## In3AlAs4 (space group Cm), +2% uniaxial strain along [100], other dimensions held
DFT-PBE results
calculated electronic band gap: 0.0 eV

## cubic Br3CsSn (space group Pm-3m)
GW (G0W0 from LDA) results
calculated electronic band gap: 1.2 eV

## Ca4PdO6 (space group R-3c), -3.6% biaxial strain in the (0001) plane
HSE06@PBE results
calculated electronic band gap: 3.6 eV

## Ba3SrTa2O9 (space group P-3m1), +0.8% biaxial strain in the (11-20) plane
HSEsol results
calculated electronic band gap: 4.9 eV

## C5GeSi6 (space group P31m), (0001) biaxial strain, ε = +1%
AM05 results
calculated electronic band gap: 1.4 eV

## GaLiMg14 (space group Amm2)
revPBE results
calculated electronic band gap: 0.0 eV

## LiNa3S4Zn2 (space group Imm2)
HSE06@PBE results
calculated electronic band gap: 2.5 eV

## AgGaSSe (space group P1), P1-type order, 67% pairs of dissimilar atoms
AM05 results
calculated electronic band gap: 0.5 eV
experiment: AgGaSSe (alloy, I-42d): band gap 2.33 eV (nanostructure, UV-vis absorption edge extrapolation)

## MnNi2Zn (space group Pmmm), +3% shear, axes [010] and [100]
DFT-PBEsol results
calculated electronic band gap: 0.0 eV

## Ge5SiN8 (space group I-4)
HSE06@PBE results
calculated electronic band gap: 3.7 eV

## w-BN (space group P63mc), +1.6% biaxial strain in the (10-10) plane, other dimensions held
GW (G0W0 from PBE) results
calculated electronic band gap: 6.7 eV
experiment: unstrained BN (hexagonal, P63/mmc): band gap 6.0 eV

## LuO4Ta (space group P-4m2)
PBE0@PBE results
calculated electronic band gap: 5.2 eV

## Ba2CaCl6 (space group I4/mmm)
HSE06@PBE results
calculated electronic band gap: 5.9 eV

## Na2HCl (space group P4/mbm)
HSE06@PBE results
calculated electronic band gap: 3.7 eV

## Hg3SeTe2 (space group I-4m2)
DFT (LDA) results
calculated electronic band gap: 0.0 eV

## ClIK2 (space group R-3m)
HSE06@PBE results
calculated electronic band gap: 5.0 eV

## N2SiZn (space group P3m1), uniaxial strain ∥ [0001]: -1%
DFT-HSE06 results
calculated electronic band gap: 1.9 eV

## STeZn2 (space group P4/mmm)
DFT-HSE06 results
calculated electronic band gap: 0.0 eV
experiment: ZnS0.5Te0.5 (alloy): band gap 2.36 eV

## GeHfO8Si2 (space group I-4m2)
DFT-HSE06 results
calculated electronic band gap: 2.9 eV

## HgMgSeTe (space group Pmm2)
DFT-PBEsol results
calculated electronic band gap: 0.4 eV

## Al2HfO6Pb (space group P4/mmm)
DFT (LDA) results
calculated electronic band gap: 2.1 eV

## Ga3AlN4 (space group P3m1)
HSEsol results
calculated electronic band gap: 3.6 eV
experiment: Ga3AlN4 (alloy, P63mc): band gap 3.95 eV (film, 106 nm, 300 K, spectroscopic ellipsometry)

## InN, (10-10) biaxial strain, ε = -3%
DFT-PBE results
calculated electronic band gap: 0.0 eV
experiment: unstrained InN (P63mc): band gap 0.7 eV (300 K, direct)

## GeN2Zn (space group P-6m2), pressure: 1.5 GPa
PW91 results
calculated electronic band gap: 0.0 eV
experiment: GeN2Zn (Pna21) at ambient pressure: band gap 3.2 eV (powder, diffuse reflectance at room temperature)